DFT results

crystal & space group & system & experiment & functional & remark & result \\
\hline
Al₃B₄Sb₅As₂ & Imm2, No. 44 & - & - & AM05 & doubtful: it includes the strain energy of another functional's geometry & enthalpy of formation 0.24 eV per atom \\
TiCuFeAl & F-43m & - & - & HSE06 & - & elastic stiffness coefficient c44 123.5 GPa; ν_VRH 0.328; aggregate compressional wave velocity VP 6.373 km/s; transverse sound velocity vt of the polycrystalline aggregate 3.223 km/s; elastic Debye temperature θD 460.8 K \\
Al₄Ga₃P₆As & R3m, No. 160 & - & - & optB88-vdW & doubtful: it includes the strain energy of another functional's geometry & enthalpy of formation -0.58 eV per atom \\
Ni₄W₃NbGe₄ & Pm, No. 6 & -0.75% isotropic strain within the (001) plane & - & HSE06 & - & volume per atom 13.4 Å^3/atom \\
AlIrLu & P6̄2m, No. 189 & -1.2% isotropic strain within the (0001) plane & - & PBEsol & - & computed band gap 0.00 eV \\
CO2 & P42/mnm & - & CO2 (Pa-3): volume = 14.82 Å³/atom (150 K, diffraction) & PBEsol+D3 & - & volume per atom 14.0 Å^3/atom \\
carbon tetrachloride & C2/c, No. 15 & - & - & HSE06+D3 & - & volume per atom 28.3 Å^3/atom \\
PdAg₈ & P3̄m1, No. 164 & - & - & LAK & - & computed band gap 0.00 eV \\
CaPS₃ & R3̄, No. 148 & under uniaxial strain of +1.5% in the [11̄00] direction & - & HSE06+D3 & - & average transverse strain -0.335 % \\
Pb2Ga2O5 & Immm & - & - & HSE06 & - & computed band gap 2.90 eV \\
H₃CdSI₃ & P1, No. 1 & - & - & PET-MAD-S 1.6+D3(BJ) (machine-learned potential) & - & bulk modulus K 11 GPa \\
SrBaSb₂O₆ & Cm, No. 8 & - & - & PBEsol & - & volume per atom 14.7 Å^3/atom \\
HfZrMo4O16 & C2 & +1% biaxial strain in the (001) plane & - & PBEsol & - & computed band gap 2.90 eV \\
MnMoO4 & P4/nbm & - & - & PBEsol & not the ground state & largest atomic spin magnetic moment 4.381 μ_B; median of the energy distribution of optical transitions 3.938 eV \\
C4H6O2 & Fdd2 & - & - & r2SCAN+D3(BJ) & - & electron effective mass m* 1.68 m_e \\
Mg2GeO4 & I-42d & - & Mg2GeO4 (spinel, Fd-3m): optical gap = 5.1 eV (film, spectroscopic ellipsometry) & DD-r2SCANH & - & computed band gap 7.03 eV \\